1. CdF$_{2}$ (cadmium fluoride), film, in (111) orientation,, with a thickness of about 10 Å: DFT-PBE lattice parameter a 3.876 Å, average distance from each atom to its closest neighbor 2.374 Å, thickness between the outermost atoms 7.934 Å
2. GeSiSn in No. 156: DFT-r2SCAN lattice parameter a 4.172 Å, lattice constant c 10.24 Å
3. MgSiN$_{2}$ (magnesium silicon nitride) in No. 156: DFT-HSE06 theoretical largest gap near E$_{F}$ 2.753 eV, theoretical E$_{LUMO}$ − E$_{HOMO}$ 2.753 eV; vs measured: MgSiN2 (wurtzite-type superstructure, orthorhombic, Pna21): band gap 5.6 eV (powder, X-ray absorption and emission spectroscopy)
4. CoNiW$_{2}$ in No. 47: MACE-MPA-0 (machine-learned potential) mean atomic volume 13.2 Å³ per atom
5. C54 titanium disilicide in No. 70, (001)-oriented surface, 12.7 Å slab: PET-MAD-S 1.6 (machine-learned potential) specific surface energy 1.94 J/m²
6. TiPdSi2 in P21/m: DFT-PBE shortest interatomic distance 2.340 Å
7. wurtzite cadmium selenide in No. 186: rSCAN theoretical E$_{g}$ 1.13 eV; vs measured: band gap 1.7 eV (hexagonal)
8. 1T-palladium ditelluride, (10$\bar{1}$0)-oriented surface, 10.6 Å slab: rev-vdW-DF2 (remark: doubtful: it includes the strain energy of another functional's geometry) specific surface energy 0.61 J/m²
9. hexagonal close-packed sodium, (0001)-oriented surface, 12.4 Å slab: PBEsol+D3(BJ) specific surface energy 0.35 J/m²; vs measured: Na (Im-3m): mean surface energy 0.28 J/m²
10. BiS$_{4}$Ta in No. 8, two-dimensional (2D) nanosheet, layer count 1: PET-MAD-S 1.6 (machine-learned potential) (remark: doubtful: it includes the strain energy of another functional's geometry) formation energy -0.61 eV/atom
11. As$_{2}$CoFe in No. 31, (100)-oriented surface, 8.5 Å slab: DFT-PBEsol (remark: doubtful) theoretical E$_{g}$ 0.00 eV
12. Ga2O3 in R-3: GW (G0W0 from PBE) theoretical E$_{g}$ 4.57 eV; vs measured: Ga2O3 (phase not stated): band gap 4.6 eV (probably optical gap)
13. Mo$_{3}$N$_{2}$Ti in No. 44: DFT-r2SCAN mean atomic volume 11.9 Å³ per atom
14. LaNb$_{2}$O$_{8}$Y in No. 5, neutral oxygen monovacancy (site 1 of 4), periodic cell with 24 atoms: DFT-PBEsol mean outward relaxation of the nearest neighbours around the defect 0.028 Å, maximum host-atom displacement 0.184 Å
15. hexagonal La2O3 in P-3m1, (0001) surface, 12.1 Å film: HSE06@PBE theoretical E$_{g}$ 5.59 eV; vs measured: bulk La2O3 (P-3m1): band gap 5.7 eV
16. HfS$_{4}$Sn in No. 12, two-dimensional (2D) nanosheet, 2-layer-thick film: DFT (LDA) CBM depth below vacuum 6.53 eV
17. Cu2Sb-type manganese aluminum germanide, neutral aluminum monovacancy, relative to the pure elements, supercell of 24 atoms: DFT-r2SCAN (remark: doubtful: it includes the strain energy of another functional's geometry) E$_{form}$ 1.37 eV
18. InSbTe$_{3}$, neutral tellurium monovacancy (next to 3 In and 3 Sb) in a sheet, relative to the pure elements, supercell of 20 atoms: DFT-r2SCAN (remark: doubtful: it includes the strain energy of another functional's geometry) E$_{form}$ 1.58 eV
19. HfTe$_{2}$ (hafnium ditelluride) in No. 164, two-dimensional (2D) nanosheet, layer count 1: DFT-r2SCAN (remark: doubtful: it includes the strain energy of another functional's geometry) formation energy -0.96 eV/atom
20. Cd$_{2}$FH$_{3}$ in No. 224: DFT-r2SCAN (remark: doubtful: the cell and its end members may not have kept one structure) E$_{mix}$ (ref. CdF$_{2}$ and CdH$_{2}$, both Fm$\bar{3}$m) -17.02 meV per atom
21. BiBr$_{6}$Sb in No. 146: r2SCAN+rVV10 harmonic average of the effective mass of holes over crystal directions 5.186 m0
22. Na$_{2}$SSe$_{2}$ in No. 36: vdW-DF-cx formation energy -0.68 eV/atom
23. NiAs-type nickel(II) sulfide, (11$\bar{2}$0)-oriented surface, 3.4 Å slab: DFT-PBE (remark: doubtful: it includes the strain energy of another functional's geometry) specific surface energy 0.04 J/m²
24. CNTi$_{2}$ in No. 59, (010)-oriented surface, 6.4 Å slab: SevenNet-0 (machine-learned potential) specific surface energy 1.62 J/m²